Ruddlesden-Popper Ba2SnO4 [I4/mmm] by DFT-HSE06 → a 4.154 Å, c-axis lattice parameter 13.26 Å, mass density 6.637 g cm⁻³, ⟨dNN⟩ 2.229 Å, mean bond length at the Ba site for 9-fold coordination 2.861 Å [measured: a = 4.14, c = 13.295 Å (K2MgF4 type); Ba2SnO4 (I4/mmm): density 6.4 g/cm³ (nanostructure, experimental, nanocrystalline powder, hydrostatic in toluene)]
ordered In₀.₂Ga₀.₂Al₀.₆P(100) [Imm2], t_film = 5.9 Å by optPBE-vdW → electron affinity 5.10 eV
TbIr2Si2 [I4/mmm], (100) surface, 6.1 Å film by DFT-PBEsol → ⟨dNN⟩ 2.487 Å, height difference between the highest and lowest nuclei in the film 4.301 Å, shortest interatomic distance d_min 2.332 Å
SnTi₃ [Pm-3m], Ga substitutional on Ti, 1 in every 24 substituted by optB88-vdW → electronic DOS in a window of about ±0.4 eV centered on the Fermi energy 1.407 states/eV per atom
Br₂Po₂Th [C2/m] by PET-MAD-S 1.6 (machine-learned potential) → volume per atom 36.4 Å³/atom
AlC₂Hf₄Te [P-6m2], neutral Hf antisite on the Al site, 32 atoms per supercell, pure elements as reference by DFT-r2SCAN → formation energy 1.68 eV
Br₆CsGeSb(11-20) [P312], t_film = 3.6 Å by DFT-HSE06 → calculated energy band gap 2.98 eV
Mg₄MnSTe₄ [I-4] by PET-OMat-S+D3(BJ) (machine-learned potential) (remark: without LO-TO splitting) → top zone-centre optical mode 326 cm⁻¹
FeZn2Al6 [P-62m], neutral Zn-on-Al antisite (13-fold site), 27-atom cell, from the pure elements by MACE-MPA-0 (machine-learned potential) → formation energy 0.17 eV
N₄TiW₃ [Imm2] by DFT-HSE06 → electronic DOS in a window of about ±0.2 eV centered on the Fermi energy 0.324 states/eV per atom
LiBaBO3 [P21/c], Pb substituting for Li, 1 in 4 by DFT-HSE06 (remark: doubtful: a label or description may not fit the structure that was computed) → mean dopant–neighbour distance over the 5 closest atoms 2.591 Å
AlGaMgSe₂Te₂ [C2] by DFT-HSE06 → a 8.365 Å, length of lattice vector b 11.18 Å, c-axis lattice parameter 5.937 Å, mass density 4.373 g cm⁻³, ⟨dNN⟩ 2.498 Å, β angle of the conventional unit cell 133.1 degrees
Nb₈Pd, (001)-oriented film, ≈14-Å-thick layer, film plane {110} in the underlying cubic frame, outermost Nb exchanged for Ta by MS-B86bl → work function φ 4.67 eV
Ca₂O₆SrTe [R-3], F substitutional on O, 1 in every 18 substituted by DFT-HSE06 → a 5.947 Å, c-axis lattice parameter 14.41 Å, ΔV/V (per-atom volumes) 3.060 %
CuLa₂NiPd(001) [P2₁/m], t_film = 14.0 Å by DFT-HSE06 → work function φ 3.24 eV
ordered InTe₀.₅Se₀.₅ [Cm], ultrathin sheet, 1 ML by r²SCAN+D3(BJ) → enthalpy of formation -0.40 eV per atom
Sn₂V(101) [I4/mcm], t_film = 4.1 Å by DFT-HSE06 → electronic DOS in a window of about ±0.2 eV centered on the Fermi energy 0.369 states/eV per atom
HfN₄NbTi₂ [P4mm], C substitutional on N (next to 1 Hf, 4 Nb and 1 Ti), 1 in every 16 substituted by DFT-HSE06 (remark: doubtful) → ΔE_sub 0.77 eV
Al₄Cu₇Ga [P-1] by r²SCAN+D3(BJ)-ATM → electronic DOS in a window of about ±0.4 eV centered on the Fermi energy 0.210 states/eV per atom
ordered Sn₀.₄Ge₀.₆ [Cm], neutral Ge-site vacancy (next to 3 Ge and 1 Sn), periodic cell with 30 atoms by AM05 (remark: doubtful: a label or description may not fit the structure that was computed) → electronic DOS in a window of about ±0.4 eV centered on the Fermi energy 0.244 states/eV per atom
YCoAl2 [Cmcm], (001) surface, 3.5 Å film by r²SCAN+rVV10+SOC (remark: doubtful: it includes the strain energy of another functional's geometry) → E_surf 1.90 J/m^2
MoTa₃ [C2/m] by EAM (force field) → volume per atom 17.3 Å³/atom
H₆Li₂O₆Pt [P-3] by HSE06+D3 → a 5.311 Å, c-axis lattice parameter 4.463 Å, mass density 4.737 g cm⁻³, ⟨dNN⟩ 1.182 Å, average spacing between adjacent layers 4.463 Å [measured: a = 5.341 Å]
Ba2SrPd9 [C2/m], neutral Pd vacancy (site 1 of 3), 36-atom cell by DFT-r2SCAN → mean radial displacement of the defect's first coordination shell (positive outward) 0.054 Å, maximum atomic displacement in the host lattice 0.095 Å